Pt2AgAu5 in I4/mmm was studied in r2SCAN meta-GGA, where its lattice parameter a equals 5.788 Å, its c lattice constant equals 8.051 Å, its mass density equals 18.26 g/cm³, its average nearest-neighbor distance equals 2.870 Å and its mean nearest-neighbour (NN) distance of platinum for a coordination number of 12 equals 2.878 Å. Ga4InP3Sb2 in R3m (+1.5% biaxial strain in the (0001) plane) was studied in r2SCAN meta-GGA, where its lattice parameter a equals 4.178 Å, its c lattice constant equals 50.17 Å, its mass density equals 4.797 g/cm³, its average nearest-neighbor distance equals 2.480 Å, its shortest center-to-vertex distance in the Sb coordination polyhedron equals 2.595 Å and its longest Sb–neighbour distance in the first coordination sphere equals 2.656 Å. Within r2SCAN meta-GGA, BaGaPtSn2 in I4mm is found to have a lattice parameter a of 4.791 Å, a c lattice constant of 11.00 Å, a mass density of 8.413 g/cm³ and an average nearest-neighbor distance of 2.778 Å. As4BeGe2Zn in I-4 was studied in r2SCAN meta-GGA, where its lattice parameter a equals 5.530 Å, its c lattice constant equals 11.05 Å, its mass density equals 5.103 g/cm³ and its average nearest-neighbor distance equals 2.336 Å. Within r2SCAN meta-GGA, CLu2N2O2 in P-3m1 is found to have a lattice parameter a of 3.614 Å, a c lattice constant of 8.098 Å, a mass density of 7.650 g/cm³ and an average nearest-neighbor distance of 1.766 Å. Within HSE06 hybrid DFT, Bi2O7Sr2 in Imma (-1.6% uniaxial strain along [001]) is found to have a lattice parameter a of 7.792 Å, a b-axis length of 10.84 Å, a c lattice constant of 7.745 Å, a mass density of 7.159 g/cm³, an average nearest-neighbor distance of 2.133 Å and a shortest center-to-vertex distance in the O coordination polyhedron of 2.025 Å. Within r2SCAN meta-GGA, 15R-ZnS in R3m (+4.5% biaxial strain in the (0001) plane) (remark: doubtful: a label or description may not fit the structure that was computed) is found to have a lattice parameter a of 3.978 Å and a c lattice constant of 45.61 Å. As measured, unstrained ZnS (15R, R3m) has a = 3.82, c = 46.8 Å (hexagonal axes). Within DFT (PBEsol), ScAlN2 in Pmc21 is found to have a lattice parameter a of 3.408 Å, a b-axis length of 6.120 Å, a mass density of 3.570 g/cm³ and an average nearest-neighbor distance of 1.940 Å. Co2Ge2La in I4/mmm was studied in r2SCAN meta-GGA, where its lattice parameter a equals 4.026 Å, its c lattice constant equals 10.49 Å, its mass density equals 7.854 g/cm³ and its average nearest-neighbor distance equals 2.506 Å. When Co2Ge2La (I4/mmm) is measured, a = 4.11, c = 10.26 Å (powder X-ray diffraction). Within HSE06 hybrid DFT, magnesium tetraphosphide in P21/c is found to have a lattice parameter a of 5.159 Å, a b-axis length of 5.080 Å, a c lattice constant of 7.525 Å, a mass density of 2.524 g/cm³, an average nearest-neighbor distance of 2.261 Å and a β angle of the conventional unit cell of 98.49 °. In the lab, it shows a = 5.144, b = 5.085, c = 7.526 Å (on the paper's own axes) and a density of 2.56 g/cm³ (CdP4 type, powder, directly measured density). F6Tl2Zr in P-3m1 (+2% biaxial strain in the (0001) plane) was studied in r2SCAN meta-GGA, where its lattice parameter a equals 6.242 Å, its c lattice constant equals 4.714 Å, its mass density equals 6.410 g/cm³, its average nearest-neighbor distance equals 2.190 Å, its shortest center-to-vertex distance in the F coordination polyhedron equals 2.020 Å and its longest F–neighbour distance in the first coordination sphere equals 2.020 Å. Within r2SCAN meta-GGA, InAlN2 in R-3m is found to have a lattice parameter a of 3.076 Å, a c lattice constant of 15.29 Å, a mass density of 6.753 g/cm³, an average nearest-neighbor distance of 2.140 Å, a shortest center-to-vertex distance in the Al coordination polyhedron of 2.091 Å and a longest Al–neighbour distance in the first coordination sphere of 2.091 Å. Within r2SCAN meta-GGA, AgBaGaZn2 in Imm2 (at 3 GPa) is found to have a lattice parameter a of 4.612 Å, a b-axis length of 4.676 Å, a c lattice constant of 9.963 Å, a mass density of 6.890 g/cm³, an average nearest-neighbor distance of 2.734 Å and a shortest center-to-vertex distance in the Ag coordination polyhedron of 2.619 Å. Within HSE06 hybrid DFT, Be3Se4Zn in P-43m (at 7.5 GPa) is found to have a lattice parameter a of 5.144 Å, a mass density of 4.981 g/cm³, an average nearest-neighbor distance of 2.210 Å, a shortest center-to-vertex distance in the Se coordination polyhedron of 2.191 Å, a longest Se–neighbour distance in the first coordination sphere of 2.347 Å and a volumetric change of -8.045 %. Within HSE06 hybrid DFT, AsBr6Cs2Na in Fm-3m is found to have a lattice parameter a of 11.19 Å, a mass density of 3.995 g/cm³, an average nearest-neighbor distance of 2.939 Å and a mean nearest-neighbour (NN) distance of bromine for a coordination number of 2 of 2.798 Å. Within r2SCAN meta-GGA, As4Ga7PSb2 in R3m is found to have a lattice parameter a of 4.083 Å, a c lattice constant of 70.05 Å, a mass density of 5.234 g/cm³ and an average nearest-neighbor distance of 2.461 Å. AlN3Sc2 in I4/mmm (at 3 GPa) was studied in HSE06 hybrid DFT, where its lattice parameter a equals 3.097 Å, its c lattice constant equals 12.93 Å, its mass density equals 4.255 g/cm³, its average nearest-neighbor distance equals 2.078 Å, its shortest center-to-vertex distance in the N coordination polyhedron equals 2.057 Å and its longest N–neighbour distance in the first coordination sphere equals 2.310 Å. S2Se4Sn3 in P3m1 was studied in rVV10, where its lattice parameter a equals 3.869 Å, its c lattice constant equals 17.95 Å, its mass density equals 5.253 g/cm³ and its average nearest-neighbor distance equals 2.721 Å. Within r2SCAN meta-GGA, HfNi5 in Cmmm (+3% biaxial strain in the (100) plane) is found to have a lattice parameter a of 3.514 Å, a b-axis length of 11.03 Å, a c lattice constant of 3.763 Å, a mass density of 10.75 g/cm³, an average nearest-neighbor distance of 2.486 Å and a shortest center-to-vertex distance in the Hf coordination polyhedron of 2.574 Å. pyrochlore lutetium titanate was studied in r2SCAN meta-GGA, where its lattice parameter a equals 9.999 Å, its mass density equals 7.410 g/cm³, its average nearest-neighbor distance equals 2.008 Å, its shortest center-to-vertex distance in the O coordination polyhedron equals 1.949 Å and its longest O–neighbour distance in the first coordination sphere equals 2.165 Å. Experimentally, it has a = 10.024 Å (cubic pyrochlore, 0 K, powder X-ray diffraction) and a density of 7290 kg/m³. MoRuAu in I4mm was studied in r2SCAN meta-GGA, where its lattice parameter a equals 3.279 Å, its c lattice constant equals 8.759 Å, its mass density equals 13.89 g/cm³ and its average nearest-neighbor distance equals 2.653 Å. Within DFT (PBEsol), YWN3 in P21/m is found to have a lattice parameter a of 5.684 Å, a b-axis length of 3.605 Å, a c lattice constant of 7.892 Å, a mass density of 6.795 g/cm³, an average nearest-neighbor distance of 1.960 Å and a β angle of the conventional unit cell of 108.0 °. Within r2SCAN meta-GGA, C8Si7Sn in F-43m is found to have a lattice parameter a of 8.891 Å, a mass density of 3.887 g/cm³ and an average nearest-neighbor distance of 1.900 Å. CsAu in Fm-3m was studied in HSE06 hybrid DFT, where its lattice parameter a equals 7.443 Å, its mass density equals 5.313 g/cm³ and its average nearest-neighbor distance equals 3.722 Å. In experiments on CsAu (CsCl type, Pm-3m), the density is 7.065 g/cm³.